DFT results

crystal; space group; lab value; theory; result
TaSbF10; P-1; -; r2SCAN+rVV10; "phonon contribution to the Helmholtz free energy (T = 50 K) 57 meV/atom; phonon contribution to the Helmholtz free energy (T = 100 K) 54 meV/atom; phonon contribution to the Helmholtz free energy (T = 200 K) 39 meV/atom; phonon contribution to the Helmholtz free energy (T = 298 K) 16 meV/atom; phonon contribution to the Helmholtz free energy (T = 600 K) -91 meV/atom; phonon contribution to the Helmholtz free energy (T = 1000 K) -290 meV/atom"
lithium orthoplumbate; Cmcm; volume 10.99 Å³/atom (diffraction); r2SCAN meta-GGA; V/N 10.8 Å³ per atom